DFT results

Q: What does DFT-PBE give for Al2NiPt (100) (P21, no. 4) (4.7 Å film)?
A: The work function is 4.62 eV.

Task: estimate the PBE+D4 result for an ultrathin sheet of Bi3Se4 (R-3m, no. 166) (1 layer).
Answer: work function 4.73 eV

Q: What does DFT-PBEsol give for Al2CuNiPt (11-20) (P3m1, no. 156) (4.1 Å film)?
A: The work function is 4.64 eV.

Task: estimate the DFT (LDA) result for an ultrathin sheet of 1T-iron dichloride (4 layers).
Answer: work function 5.35 eV

Task: estimate the r2SCAN+D3(BJ)-ATM result for O5Ti4 (100) (I4/m, no. 87) (6.6 Å film).
Answer: work function 2.18 eV

Q: What does PBE+rVV10L give for an ultrathin sheet of Hf3Se8V (C2/m, no. 12) (2 layers) (remark: doubtful)?
A: The work function is 5.28 eV.

Q: What does DFT-r2SCAN give for AsIn3Sb2 (10-10) (P-3m1, no. 164) (7.1 Å film)?
A: The work function is 4.34 eV.

Q: What does r2SCAN+rVV10 give for the (11-20) surface of Ca2N (R-3m) (8.9 Å film)?
A: The work function is 2.36 eV.
Experiment gives Ca2N (R-3m) a work function of 3.5 eV (photoemission).

Q: What does DFT (LDA) give for a (11-20) slab of lutetium diboride (about 10 Å thick, with Sc for the outermost Lu)?
A: The work function is 3.95 eV.

Task: estimate the optB88-vdW result for an ultrathin sheet of S2Se2SnZr (Pm, no. 6) (2 layers) (remark: doubtful).
Answer: work function 6.11 eV

Q: What does DFT-PBE give for MoTi (100) (Cmmm, no. 65) (9.4 Å film)?
A: The work function is 3.68 eV.

Q: What does DFT-PBEsol give for the (110) surface of β-MoGe2 (I4/mmm) (7.1 Å film)?
A: The work function is 4.41 eV.